## KBaFeH7 (space group P-4), no spin
r2SCAN meta-GGA results
average volume per atom: 12.8 Å³ per atom

## KBaLaI6 (space group P-31c, #163)
r2SCAN meta-GGA results
mass per unit volume: 3.80 g/cm3
energy above the convex hull of competing phases: 40 meV atom⁻¹
atomisation energy per atom: 3.43 eV/atom

## LuCr2Al4 (space group I4/mmm, #139)
r2SCAN meta-GGA results
mass per unit volume: 5.55 g/cm3
energy above the convex hull of competing phases: 72 meV atom⁻¹
atomisation energy per atom: 3.96 eV/atom
DOS at EF: 0.37 per eV per atom

## Cu(NO3)2 (space group P21/c, #14)
r2SCAN meta-GGA results
mass per unit volume: 2.49 g/cm3
energy above the convex hull of competing phases: 31 meV atom⁻¹
atomisation energy per atom: 3.73 eV/atom

## TaMnCo2As2 (space group P21/m)
DFT (PBE) results
formation enthalpy: -0.32 eV/atom

## Eu2C6HS (space group P3m1, #156)
r2SCAN meta-GGA results
magnetization M: 1.36 Bohr magnetons per atom

## LiCaH3 (space group Pm-3m)
DD-RSH-CAM results
computed DD-RSH-CAM minimum direct gap minus fundamental gap: 1.59 eV

## Mn2CrRuO6 (space group R3)
r2SCAN+U results
formation enthalpy: -1.84 eV/atom

## LiLaSi2S6 (space group P1, #1)
r2SCAN meta-GGA results
formation enthalpy: -1.30 eV/atom

## SrYbSb (space group I4/mmm)
r2SCAN meta-GGA results
elastic shear modulus: 26.6 GPa
E: 64 GPa

## FeNbO4 (space group C2/m, #12)
DFT (PBE) results
average volume per atom: 13.0 Å³ per atom
experimental value: volume = 12.11 Å³/atom (diffraction)

## W2CoNiSi2 (space group P21/m, #11)
r2SCAN meta-GGA results
mass per unit volume: 12.44 g/cm3
energy above the convex hull of competing phases: 14 meV atom⁻¹
atomisation energy per atom: 6.16 eV/atom
DOS at EF: 0.42 per eV per atom

## RbSr2InBr6 (space group P21/m, #11)
r2SCAN+rVV10 results
formation enthalpy: -1.99 eV/atom

## CoMnO4 (space group I41md, #109)
r2SCAN meta-GGA results
average volume per atom: 8.8 Å³ per atom

## C3N3Cl3 (space group C2/c, #15)
r2SCAN+rVV10 results
formation enthalpy: -0.05 eV/atom

## CuVO3 (space group C2/m, #12), no spin
r2SCAN meta-GGA results
mass per unit volume: 4.94 g/cm3
atomisation energy per atom: 5.29 eV/atom